Simulation summary

Cu8GeSi3O16 in P-4m2 by r2SCAN+U => largest local moment 0.72 μB, μ_0M 0.00 T, energy gain of the FM state over the most stable alternative spin configuration -11 meV per magnetic atom
Bi2WO7 in Fmm2 by r2SCAN+rVV10 => net spin moment 0.00 μB per atom
Fe₃Si₄B (101) in I4/mcm by r²SCAN (remark: perhaps lowered by a distortion) => surface energy per unit area 1.21 J m-2
Ti₂MoFe₄Sn (113) in P4/mmm by r²SCAN => electron work function 4.18 eV
NbMoMn₃P₅ in Pnma by r2SCAN+rVV10 => volume per atom 14.4 Å³/atom
BAsO₃Se in P3₁ by r2SCAN+rVV10 => volume per atom 17.4 Å³/atom
Zr₅Co₃C in P4/mmm by r²SCAN => density 7.12 g/cc, energy relative to competing phases 63 meV per atom, E_coh 5.98 eV/atom, total density of states (TDOS) at E_F 0.60 per eV per atom
MnIrAl (116) in I4/mmm by r²SCAN => surface energy per unit area 1.85 J m-2
Hf₄S₅ in I4/mmm by r2SCAN+rVV10 => density 8.84 g/cc, energy relative to competing phases 331 meV per atom, E_coh 6.12 eV/atom, total density of states (TDOS) at E_F 0.47 per eV per atom
Ca₄Ga₅As in P3m1 by r²SCAN (remark: the magnetic order is undecided) => net spin moment 0.01 μB per atom
cubic perovskite PbTiO₃ (310) by r²SCAN => surface energy per unit area 0.91 J m-2
Ga₂B₃ in P-3 by r²SCAN => ΔH_f 0.22 eV/atom
AlTaWO₇ in Pnna by r2SCAN+rVV10 => calculated E_g 2.86 eV
CuSi₂N₃ in Cmc2₁ by HSE06 => calculated E_g (direct) 3.76 eV
Li₅Fe₃O₈ in C222 by r2SCAN+U => shear modulus 85 GPa, E 210 GPa
BiCuInSe₄ in C2/m by r2SCAN+rVV10 => ΔH_f -0.43 eV/atom
RbSiNH₄F₁₄ in I-4 by r²SCAN => volume per atom 12.4 Å³/atom
Mn6Ga6AlSi5 in P4mm by r²SCAN (remark: the magnetic order is undecided) => net spin moment 0.02 μB per atom
CaCSbF in Pm by r²SCAN => volume per atom 19.1 Å³/atom
Ti₃MnFe₂N in F-43m by r²SCAN => ΔH_f -0.70 eV/atom
AgVNO₅ in C2/m by r2SCAN+U+rVV10 => density 4.28 g/cc, energy relative to competing phases 46 meV per atom
MnCoIr2 in P4/mmm by r²SCAN => largest local moment 3.49 μB, μ_0M 0.30 T, abs(P(E_F)) 40 %, energy gain of the FM state over the most stable alternative spin configuration -163 meV per magnetic atom
Co₂As₂O₇ in P-31m by r2SCAN+U => volume per atom 13.6 Å³/atom; vs expt.: Co2As2O7 (P-1): volume 11.81 Å³/atom (295 K, diffraction)
TiNF in P21/c, no spin by r²SCAN => ΔH_f -2.47 eV/atom